Sr2TmTaO6 (P21/c): theory against experiment

Volume
- calculated, DFT (PBE): 14.12 Å³/atom
- calculated, r2SCAN meta-GGA: 13.81 Å³/atom
- calculated, HSE06 hybrid DFT: 13.79 Å³/atom
- expt.: 13.90 Å³/atom (diffraction)